Calculated properties

compound & space group & case & functional & remark & result & experiment \\
\hline
tetragonal Y$_{4}$Zr intermetallic & #87 & - & DFT (r2SCAN) & - & average DOS within approximately ±0.2 eV of the Fermi level 1.340 states/eV per atom; orientationally averaged unscreened plasma frequency 2.704 eV; intraband plasma frequency ω$_{p}$ (E ∥ ab) 2.764 eV; free-carrier plasma energy in the c direction 2.578 eV; mean ρ$_{0}$ × λ over crystal directions 19.42 10⁻¹⁶ Ω m²; in-plane ρ$_{0}$ × λ (⊥ c) 18.82 10⁻¹⁶ Ω m² & - \\
orthorhombic platinum digermanide & #58 & biaxial ε$_{∥}$ = +1%, (001) plane & HISS & - & calculated E$_{gap}$ 0.00 eV & unstrained PtGe2 (Pnnm): band gap = 0 eV (metallic, no gap) \\
NiB & Cmcm & +2.25% shear strain between [100] and [010] & DFT (PBEsol) & - & softest optical mode frequency at q = 0 (negative if unstable) 207.9 cm^-1 & - \\
cubic Rb$_{2}$Pt intermetallic & #225 & - & DFT-LDA & without LO-TO splitting & ω$_{max}$(Γ) 83 cm^-1 & - \\
trigonal BaPbBO$_{3}$Br & #143 & biaxial ε$_{∥}$ = -1.2%, (0001) plane & MACE-MPA-0 (machine-learned potential) & - & strain energy per atom 1.768 meV atom⁻¹; mean in-plane stress (negative in compression) -0.958 GPa & - \\
Ga4SnBi2Se & I-42m & on the lattice of Ga4SnSb2Se & DFT (r2SCAN) & - & nearest-neighbor distance averaged over all atoms 2.589 Å; average Bi-site bond length (4 nearest neighbors) 2.675 Å & - \\
monoclinic Na$_{3}$BiSb$_{2}$Te$_{6}$ & #12 & - & DFT (PBEsol) & doubtful: it relaxed to a cell whose proportions differ from the given one's by over 8% & V/N 31.3 Å³ per atom & - \\
hexagonal ScPtGa intermetallic & #189 & - & BEEF-vdW & - & E$_{f}$ -1.02 eV/atom & - \\
hexagonal NbIrGa intermetallic & #189 & - & DFT (r2SCAN) & - & room-temperature resistivity 55.4 micro-ohm cm & - \\
tetragonal aluminum gallium telluride AlGaTe$_{5}$ & #82 & - & rSCAN & - & V/N 32.9 Å³ per atom & - \\
AgAlS2 & C2/c & - & DFT-LDA & - & V/N 19.1 Å³ per atom & AgAlS2 (P3m1): volume = 18.14 Å³/atom (diffraction) \\
InGaAl₂P₄ & P3m1 & - & hybrid DFT (HSE06) & - & calculated lowest direct band-gap energy E$_{dir}$ 1.970 eV & - \\